Simulation summary

Calculations on Zn5SSe4 (R3m) (-2.4% biaxial strain in the (11-20) plane) with GGA-PBEsol yield a volume of 21.1 Å³/atom.
In experiments on CdSe (P63mc), the volume is 28.05 Å³/atom (diffraction). With r²SCAN, we obtain for zinc-blende CdSe a volume of 28.8 Å³/atom.
Calculations on LaPtAs (No. 109) with rev-vdW-DF2 yield a volume of 22.6 Å³/atom.
With r²SCAN, we obtain for quaternary Heusler MnCoNiSn (+1% biaxial strain in the (001) plane) a volume of 13.9 Å³/atom.
Calculations on Zn3Cd3SeTe5 (No. 156) with DFT-LDA yield a volume of 29.1 Å³/atom.
With r²SCAN, we obtain for SnPbGe3Si3 (No. 6) (-0.8% biaxial strain in the (001) plane) a volume of 24.8 Å³/atom.
With r²SCAN, we obtain for Y2ZrInN (No. 123) a volume of 20.9 Å³/atom.
With SevenNet-l3i5 (machine-learned potential), we obtain for SrLaPt2Sb2 (No. 164) a volume of 26.6 Å³/atom.
With vdW-DF2, we obtain for Nb2GaC (R3m) a volume of 15.5 Å³/atom.
Calculations on ordered MgSe0.5Te0.5 (No. 166) (+0.5% uniaxial strain along [1-100]) with SOGGA11 yield a volume of 23.2 Å³/atom.
With GGA-PBEsol, we obtain for Ti2NbAl5 (Pmmm) a volume of 15.8 Å³/atom.
As measured, SnZrF6 (P2/c) has a volume of 13.83 Å³/atom (295 K, diffraction). With GGA-PBEsol, we obtain for SnZrF6 (No. 225) a volume of 21.3 Å³/atom.
With r²SCAN, we obtain for Au2Ga2SeS3 (No. 8) a volume of 24.6 Å³/atom.
Experimentally, unstrained WO3 (P21/c) has a volume of 13.22 Å³/atom (diffraction). With WC, we obtain for WO3 (Pbcm) (+0.75% uniaxial strain along [100]) a volume of 14.0 Å³/atom.
As measured, Ag3AuS2 (P4132) has a volume of 19.13 Å³/atom (diffraction). With SCAN+rVV10, we obtain for Ag3AuS2 (No. 166) a volume of 24.5 Å³/atom.
In experiments on VIr (Cmmm), the volume is 13.67 Å³/atom (diffraction). Calculations on alpha-VIr with DFT-LDA yield a volume of 13.1 Å³/atom.
With PET-OMAD-S (machine-learned potential), we obtain for BeCdSSe (Pmm2) a volume of 20.4 Å³/atom.
With GGA-PBEsol, we obtain for K2ThCu2S4 (No. 12) (at 1.5 GPa) a volume of 21.6 Å³/atom.
Calculations on Cu2C4N2H4IBr (No. 1) with PET-MAD-S 1.6+D3(BJ) (machine-learned potential) yield a volume of 14.1 Å³/atom.
Calculations on Na2NiZnO4 (No. 10) with r²SCAN+rVV10 yield a volume of 9.9 Å³/atom.
As measured, TiS2 (C2/m) has a volume of 39.12 Å³/atom (diffraction). With GGA-PBEsol, we obtain for spinel TiS2 a volume of 18.5 Å³/atom.
With vdW-DF3-opt2, we obtain for CH4 (I-43m) (at 2 GPa) (remark: doubtful: the pseudopotential, basis or grid may have caused an error) a volume of 7.3 Å³/atom.
With GGA-PBEsol, we obtain for Rh2Al3 (No. 139) a volume of 13.7 Å³/atom.
Calculations on CrRu (No. 221) with r²SCAN yield a volume of 13.4 Å³/atom.
Calculations on Ag2BiGaSe4 (I-4) with HSE yield a volume of 28.6 Å³/atom.
With GGA-PBEsol, we obtain for Ti5VAl2C4 (P3m1) a volume of 12.1 Å³/atom.
With r²SCAN, we obtain for Co2VSi2 (No. 139) a volume of 12.1 Å³/atom.
With PET-OMAD-S+D3(BJ) (machine-learned potential), we obtain for ordered Al0.5Ga0.5N (No. 160) a volume of 10.7 Å³/atom.
With GGA-PBEsol, we obtain for Zr3CuAl3Si2 (No. 189) a volume of 16.3 Å³/atom.
With PBEsol+SOC, we obtain for AlBPSb (No. 156) (+1% biaxial strain in the (0001) plane) a volume of 19.7 Å³/atom.
Calculations on InGa3NAs3 (No. 6) with OFR2 yield a volume of 20.4 Å³/atom.
Calculations on KInC2O6 (No. 148) with GGA-PBEsol yield a volume of 13.2 Å³/atom.